DFT results

When ordered Ba₀.₇₅Sr₀.₂₅Si₂ (Cmmm, orthorhombic) (under biaxial strain of +0.8% in the (001) plane) is calculated with PET-OMAD-S (machine-learned potential), the average volume per atom is 24.2 Å³/atom.

When BiSn (I4̄m2, tetragonal) (under biaxial strain of +3.6% in the (100) plane) is calculated with PBE, the average volume per atom is 31.6 Å³/atom.

When AlNaSTe (Pmm2, orthorhombic) is calculated with MACE-MPA-0 (machine-learned potential), the lowest zone-centre optic mode frequency (negative when imaginary) is 44.57 cm⁻¹.

We ran PBE on MnTlCs₂F₆ (Fm3̄m, cubic) and found that its ρ is 5.234 g/cm3, its mean nearest-neighbor separation is 2.312 Å, its a is 9.326 Å and its mean bond length between the Mn site and its 6 nearest neighbours is 1.970 Å.

When GaScYN₃ (P3m1, trigonal) is calculated with PET-OMAD-S+D3(BJ) (machine-learned potential), the bulk modulus is 195 GPa.

When NiRuGe₂ (P4/mmm, tetragonal) is calculated with PBEsol, the average volume per atom is 13.0 Å³/atom.

When ordered InP₀.₂₅As₀.₂₅Sb₀.₅ (Ama2, orthorhombic) is calculated with PBE (remark: doubtful: it includes the strain energy of another functional's geometry), the energy relative to the I4̄ ordering is 7.243 meV atom⁻¹.

When InCsS₂ (I4/mcm, tetragonal) is calculated with MACE-MPA-0 (machine-learned potential), the second-order elastic constant C44 is 7.14 GPa, the Poisson's ratio (Voigt–Reuss–Hill average) is 0.266, the speed of sound (longitudinal, polycrystalline) is 2.941 km s⁻¹, the speed of sound (shear waves, polycrystal) is 1.661 km s⁻¹ and the Θ_D (elastic) is 173.2 K.

When Mg2PdZn (P4/mmm) (-1% uniaxial strain along [110]) is calculated with LDA, the density of states within about 0.2 eV of the Fermi energy is 0.296 states/eV per atom, the energy difference ΔE with respect to the unstrained lattice is 0.697 meV atom⁻¹ and the uniaxial stress (tension positive) is -1.197 GPa.

We ran PBE on Fe₄Mn₈Y (I4/mmm, tetragonal) and found that its net magnetic moment μ is 0.30 μB/atom.

We ran RPBE on AlCo (R3̄m, rhombohedral) and found that its net magnetic moment μ is 0.38 μB/atom.

We ran RPBE on a freestanding sheet of PtSe₂ (both in-plane lattice constants changed by +2%) and found that its energy difference ΔE with respect to the unstrained lattice is 8.679 meV atom⁻¹ and its average in-plane stress σ_2D (+ tensile, − compressive) is 1.680 N/m.

We ran PBE on ordered PbSe₀.₅S₀.₅ (P4/mmm, tetragonal) (ε_[001] = +1.6%, uniaxial) and found that its a is 4.319 Å, its unit-cell parameter c is 6.212 Å, its ρ is 7.529 g/cm3, its mean nearest-neighbor separation is 3.054 Å, its distance from sulfur to the closest atom in its first coordination shell is 3.054 Å and its maximum first-shell S–neighbour separation r_max is 3.106 Å.

In experiments on CaZnSi2O6 (C2/c), the volume is 11.10 Å³/atom (298 K, diffraction). When petedunnite (CaZnSi2O6) (C2/c) is calculated with SevenNet-0 (machine-learned potential), the average volume per atom is 11.6 Å³/atom.

When Sn₂La₃Ca₃ (Pmmm, orthorhombic) is calculated with PET-OMat-S (machine-learned potential), the average volume per atom is 32.4 Å³/atom.

When ZrSe₂ (P3̄m1, trigonal) is calculated with r2SCAN+rVV10, the bulk modulus is 34 GPa.